Pm3SnSe2 in Immm, #71 | r²SCAN+rVV10 | E_form: -1.76 eV/atom
ErInTe2 in R-3m, #166, compare: elements | DFT (LDA) (remark: 4f levels left out) | band gap calculated within the local density approximation: 0.00 eV
IrPd6Pt9P2 in C2/m, #12 | DFT-r2SCAN | reflectance difference between polarizations at 633 nm: 1 points | E_p,mid/E_p,max of the three principal plasma energies: 0.85 | mean interband contribution to Im ε between 800 and 2500 nm: 74.7 | ⟨σ_abs⟩/V over the 700–1350 nm band for a small sphere in H₂O: 2.8 μm² per μm³ | ⟨σ_abs⟩/V over the 400–700 nm band for a small sphere in H₂O: 13.8 μm² per μm³
Li3Ge4Br11 in C2 | r²SCAN+D4 | net magnetization: 0.00 μB/atom
NaBF4 in I41/a | DFT-HSE06 | calculated min. direct gap: 10.28 eV | density ρ: 2.68 g/cm3 [measured: NaBF4 (ferruccite, Cmcm): density = 2.507 g/cm³ (from unit cell, X-ray)]
S2I2 in C2, #5 | DFT-r2SCAN | mean atomic volume: 41.8 A^3/atom
AgMoO2(AsO4) in P212121, #19 | DFT-HSE06 | calculated band gap: 3.00 eV
Cs2MoBr6 in I4/mmm | r²SCAN+rVV10 | mean atomic volume: 33.5 A^3/atom
Li2Te in Pn-3m, #224 | DFT-r2SCAN | density ρ: 2.16 g/cm3 | energy relative to competing phases: 337 meV per atom | E_coh: 2.67 eV/atom [measured: Li2Te (Fm-3m): cohesive energy = 2.97 eV per atom (heats of formation); Li2Te (fluorite, Fm-3m): density = 3.39 g/cm³ (X-ray)]
PrB3O6 in C2/c | DFT-r2SCAN | mean atomic volume: 10.3 A^3/atom [measured: volume = 10.23 Å³/atom (diffraction)]
Li2InPb2 in I4/mmm, #139 | anisotropic Eliashberg theory in PBEsol | critical temperature within the anisotropic Migdal–Eliashberg formalism: 2.8 K
Ba(N3)Cl in P21/m, #11 | DFT-HSE06 | ε_∞: 2.99 | lowest optical phonon frequency at Γ: 61 1/cm | highest phonon frequency at Γ with the non-analytical term correction: 2261 1/cm